{"compound": "monoclinic PtSnSe₄", "space_group": "No. 10", "method": "LDA (VWN)", "remark": "doubtful", "mean density of states in a window of roughly ±0.2 eV centred on EF [states/eV per atom]": 0.104}
{"compound": "monoclinic CuAl (100)", "space_group": "No. 12", "system": "film thickness 17.3 Å", "method": "DFT-PBEsol", "mean density of states in a window of roughly ±0.2 eV centred on EF [states/eV per atom]": 0.320}
{"compound": "3R-niobium disulfide", "system": "atomically thin sheet, 2L", "method": "DFT (LDA)", "mean density of states in a window of roughly ±0.2 eV centred on EF [states/eV per atom]": 0.838}
{"compound": "cubic NiO (nickel(II) oxide)", "space_group": "No. 225", "system": "(001) face, film thickness 4.1 Å", "method": "DFT-PBE", "remark": "not the ground state; doubtful", "mean density of states in a window of roughly ±0.2 eV centred on EF [states/eV per atom]": 0.405, "spin polarization P close to the Fermi level [%]": -23.51}
{"compound": "Fe3Ni2", "system": "(110) film, about 8 Å thick ({321} on the underlying cubic axes), with Ru for the outermost Fe", "method": "DFT-PBEsol", "mean density of states in a window of roughly ±0.2 eV centred on EF [states/eV per atom]": 1.094, "spin polarization P close to the Fermi level [%]": -30.95, "maximum local spin moment [Bohr magnetons]": 2.695}
{"compound": "tetragonal IrRuSi₂", "space_group": "No. 123", "method": "r2SCAN+SOC", "mean density of states in a window of roughly ±0.2 eV centred on EF [states/eV per atom]": 0.601, "average band velocity magnitude at EF [10⁵ m/s]": 3.530}
{"compound": "Mo3CrN4", "space_group": "P-3m1", "system": "(10-10) surface, 12.2 Å film", "method": "RPBE", "remark": "doubtful", "mean density of states in a window of roughly ±0.2 eV centred on EF [states/eV per atom]": 0.586}
{"compound": "tetragonal Nb₃Ta₂CN₄ (110)", "space_group": "No. 139", "system": "film thickness 4.4 Å", "method": "DFT-PBEsol", "mean density of states in a window of roughly ±0.2 eV centred on EF [states/eV per atom]": 0.563}
{"compound": "fcc cobalt", "measured": "Co (cubic close-packed (fcc), nanocrystalline, Fm-3m): ordered moment = 1.8 μB (film, 21.6 nm, for Co, 300 K, SQUID magnetometry)", "method": "DFT-PBEsol", "mean density of states in a window of roughly ±0.2 eV centred on EF [states/eV per atom]": 1.135, "average band velocity magnitude at EF [10⁵ m/s]": 3.794, "spin polarization P close to the Fermi level [%]": -73.36, "maximum local spin moment [Bohr magnetons]": 1.704}
{"compound": "BiNa", "system": "slab cut parallel to the (110) plane, thickness ≈ 14 Å, indexed as {100} in the underlying cubic cell, K substituted for the outermost Na", "method": "WC", "remark": "doubtful", "mean density of states in a window of roughly ±0.2 eV centred on EF [states/eV per atom]": 0.478}
{"compound": "tetragonal AlCo₂Ta (110)", "space_group": "No. 123", "system": "film thickness 3.9 Å", "method": "DFT-PBE", "mean density of states in a window of roughly ±0.2 eV centred on EF [states/eV per atom]": 0.997}
{"compound": "AlB2-type Ga₂Ca (11-20)", "space_group": "No. 191", "system": "film thickness 10.8 Å", "method": "DFT-PBE", "mean density of states in a window of roughly ±0.2 eV centred on EF [states/eV per atom]": 0.813}